InAsS4 in I-4 by r2SCAN+D4 => theoretical band gap 2.19 eV
trigonal Cu2ZrP2 in P-3m1, +3% uniaxial deformation along [0001] by LDA => volume 14.9 Å³/atom
tetragonal ZnFe7N2 in I4/mmm by PET-OMat-S (machine-learned potential) => lowest optical phonon at the zone centre (negative if imaginary) 57.97 cm⁻¹
monoclinic Cu2Ga2SeS3 in C2 by LDA => formation energy -0.62 eV/atom
hexagonal zinc diphosphide in P6_3/mmc by MACE-MPA-0 (machine-learned potential) => bulk modulus 50 GPa; vs experiment: ZnP2 (P43212): bulk modulus = 63.6 GPa (by ultrasound, on a single crystal)
monoclinic Au3Sn6BiSb2 in C2/m by HSE06 => formation energy 0.00 eV/atom
orthorhombic ScPdZn in Cmcm by PBEsol => density of states within about 0.2 eV of the Fermi level 0.575 states/eV per atom, Drude plasma energy (mean over directions) 4.724 eV, resistivity times mean free path, ρλ (mean over directions) 12.54 10⁻¹⁶ Ω m²
Cs2NaLi3F6 in C2 by r²SCAN (remark: doubtful: the cell and its end members may not have kept one structure) => energy of mixing from CsNa2F3 and CsLi2F3 in the Immm structure 3.365 meV/atom
Ru3Pt2Ni in P4/mmm, +0.75% biaxial strain in the (100) plane by WC => density of states within about 0.2 eV of the Fermi level 1.341 states/eV per atom
tilasite (CaMgAsO4F), under an applied pressure of 8 GPa by r2SCAN+D3(BJ)-ATM => volume 11.2 Å³/atom; vs experiment: CaMgAsO4F (C2/c) at ambient pressure: volume = 12.11 Å³/atom (diffraction)
Sr2TeI2 in P-3m1, +1% biaxial strain in the (0001) plane by LDA => lowest optical phonon at the zone centre (negative if imaginary) 47.30 cm⁻¹
AlN in Fm-3m, -1.6% uniaxial strain along [111] by TASK => theoretical smallest direct gap 7.646 eV; vs experiment: AlN (F-43m): smallest direct gap = 5.93 eV (film, spectroscopic ellipsometry)
cubic Cs2CdSnCl6 in Fm-3m by PBEsol => lowest optical phonon at the zone centre (negative if imaginary) -25.17 cm⁻¹, mean electronic relative permittivity 4.085, long-wavelength refractive index (mean over directions) 2.021, birefringence (extraordinary less ordinary index) 0.000
Hg2WO4 in C2/c by HSE06 => volume 16.8 Å³/atom
cubic TaW2Nb in F-43m by PET-OMAD-S (machine-learned potential) => bulk modulus 226 GPa
monoclinic AgTe2S in Cm by PBEsol (remark: doubtful) => electron-phonon coupling constant λ 0.959
SrCu2O2 in I41/amd, +1% biaxial strain in the (001) plane by r²SCAN => energy relative to the unstrained cell 0.646 meV/atom, mean in-plane stress, positive in tension 0.911 GPa
trigonal NbW4Mo in P3m1 by PBEsol => resistivity times mean free path, ρλ (along c) 8.153 10⁻¹⁶ Ω m², Poisson's ratio (Hill average) 0.299, longitudinal speed of sound in a polycrystal 5.412 km/s, transverse speed of sound in a polycrystal 2.898 km/s, elastic Debye temperature 383.3 K
tetragonal TiMoPd in P4/nmm by PBEsol => theoretical band gap 0.00 eV
monoclinic Y2Ni2CSi2 in C2/m, under an applied pressure of 1.5 GPa by r²SCAN (remark: doubtful: two programs disagree under PBEsol; without LO-TO splitting) => highest zone-center phonon frequency 806 cm-1
tetragonal Au2InGaS4 in I-4 by optB88-vdW => volume 23.5 Å³/atom
Na2CaSnCl6 in R3 by HSE06 => lowest optical phonon at the zone centre (negative if imaginary) 73.24 cm⁻¹
tetragonal tantalum monoxide in P4/nmm by PBEsol (remark: without LO-TO splitting) => highest zone-center phonon frequency 518 cm-1
LiAgZnSiSe3Te in P1 by r²SCAN => formation energy -0.62 eV/atom